Within PBE, In substituting for Au (site 1 of 2) in Au3Cu [P4/mmm] (under +1.5% of biaxial strain in the (001) plane, 1 in 24) (remark: doubtful) is found to have a lattice constant c of 4.025 Å.
Within PBEsol, the (100) surface of AlNO4 [I-4] (9.2 Å film) (remark: doubtful: it includes the strain energy of another functional's geometry) is found to have a surface energy of -0.59 J/m2.
Within PBE+D3(BJ), the (11-20) face of InAlNSb [R3m] (3.9 Å film) (remark: doubtful: it includes the strain energy of another functional's geometry) is found to have a surface energy of 0.45 J/m2.
The (11-20) surface of HgZnTe2 [P3m1] (4.5 Å film) was studied in HSEsol, where its computed band gap equals 2.72 eV.
Within PBE+D3(BJ), a 2D form of GeBi2I2 [R-3m] (2 layers) is found to have a work function of 4.71 eV.
ScAl3N4 [Pm-3m] was studied in HSEsol, where its computed widest gap near the Fermi level equals 3.373 eV and its computed gap between filled and empty levels equals 3.373 eV.
Al4AsP3 [Cm] was studied in PET-OMat-S (machine-learned potential), where its shear modulus (Hill average) equals 44.52 GPa, its Young's modulus (Hill average) equals 112.2 GPa, its highest zone-centre vibration of the computed cell equals 418.6 cm⁻¹, its energy of mixing from AlAs and AlP in the P63mc structure equals 5.438 meV/atom, its Poisson's ratio (Hill average) equals 0.260 and its Vickers hardness (empirical estimate) equals 6.722 GPa.
BaSrF4 [R-3m] was studied in LDA, where its elastic constant C33 equals 123.2 GPa and its elastic constant C44 equals 32.24 GPa.
Within PBEsol, Cd2TeSe [P-4m2] is found to have a highest zone-centre vibration of the computed cell of 172.6 cm⁻¹ and an energy of mixing from CdTe and CdSe in the F-43m structure of 14.27 meV/atom.
A 2D form of Bi2Sb4Se3Te6 [C2/m] (1 layer) was studied in HSE06@PBE, where its computed smallest direct gap equals 1.401 eV.
Within PBEsol, hcp elemental iron [P6_3/mmc] is found to have a volume of 9.8 Å³/atom. When Fe (Im-3m) is measured, the volume is 11.84 Å³/atom (diffraction).
Within PBEsol, the (010) face of NbMo2 [Fmmm] (4.5 Å film) is found to have a mean distance to the nearest neighbour of 2.576 Å, a distance between the film's outermost nuclei of 2.336 Å and a shortest distance between two atoms of 2.508 Å.
Pb substituting for Ga in CdInGaSe4 [I-4] (1 in 5) was studied in PBE (remark: doubtful: the moment doesn't fit the electron count, so bands are partly filled on this k-mesh), where its net spin moment of the cell equals 0.750 μB and its largest spin moment on one atom equals 0.095 μB.
The (111) face of Mg2OsH6 [Fm-3m] (7.6 Å film) was studied in SCAN, where its ionization energy equals 5.28 eV.
A sheet of W2S3Se [Cm] (1 layer) was studied in HSE06@PBE, where its computed smallest direct gap equals 2.367 eV.
Within MACE-MPA-0 (machine-learned potential), the (001) face of C54 titanium disilicide (8.5 Å film) is found to have a surface energy of 1.75 J/m2.
Within TPSS, In4Al2P3As3 [Cm] is found to have a hole mass (harmonic mean over directions) of 0.142 m_e.
Within PBEsol, a neutral Ga-on-In antisite in InGa3N4 [P63mc] (48-atom cell, from the pure elements) is found to have a defect formation energy of -1.19 eV.
Within MACE-MPA-0 (machine-learned potential), Sc2GaAlO6 [R3] is found to have an elastic constant C44 of 83.15 GPa, a highest zone-centre vibration of the computed cell of 654.9 cm⁻¹, an energy of mixing from Ga3AlO6 and Sc3AlO6 in the R3 structure of 6.412 meV/atom, a Poisson's ratio (Hill average) of 0.286, a longitudinal speed of sound in a polycrystal of 8.075 km/s and a transverse speed of sound in a polycrystal of 4.423 km/s.
Within PBE0@PBE, the (110) face of hafnon (hafnium(IV) silicate) (11.6 Å film) is found to have a computed band gap of 7.16 eV. In experiments on bulk HfSiO4 (amorphous), the band gap is 6.0 eV.
Within PBEsol, Sc2Ga2SiO8 [C2/m] is found to have a lattice constant a of 11.57 Å, a lattice constant b of 2.948 Å and a lattice constant c of 9.727 Å.
Within PBE, WRu3O8 [R-3] is found to have a density of states within about 0.4 eV of the Fermi level of 0.620 states/eV per atom.
The (100) surface of NaCuSe [P4/nmm] (10.1 Å film) was studied in PBE (remark: doubtful: it includes the strain energy of another functional's geometry), where its surface energy equals 0.36 J/m2.
A neutral Al interstitial in CdInAlO4 [Imma] (28-atom cell, from the pure elements) was studied in LAK (remark: doubtful: it includes the strain energy of another functional's geometry), where its defect formation energy equals 2.62 eV.